Simulation summary

Compound, Symmetry, Theory, Bulk modulus [GPa], lab value
FeSi, Pm-3m, DFT-r2SCAN, 273, "bulk modulus 225 GPa (powder, experimental equation of state to 67 GPa)"
ordered PdIn0.5Al0.5, "P4/mmm, #123", DFT-PBEsol, 149, -